Computed values

We ran HSE06 hybrid DFT on ordered Mg0.75Cd0.25Te in P-4m2, tetragonal and found that its calculated widest gap near the Fermi level is 2.716 eV and its calculated gap between filled and empty levels is 2.716 eV. As measured, Mg0.75Cd0.25Te (alloy, F-43m) has a band gap of 2.8 eV (film). When a (100)-oriented surface of La2TaN3O in Immm, orthorhombic (5.9 Å thick) is calculated with r2SCAN+rVV10, the ionization energy is 2.86 eV. We ran r2SCAN meta-GGA on a niobium dopant on a manganese site in L21 MnCo2Ge (substitution level 1/8) and found that its lattice constant a is 5.723 Å, its mean distance from the doped site to its 8 nearest neighbours is 2.489 Å and its change in volume per atom is 2.019 %. We ran DFT-LDA on a freestanding sheet of BeTlSbCl6 in P3, trigonal (N = 2 layers) (remark: doubtful) and found that its electron affinity is 1.60 eV.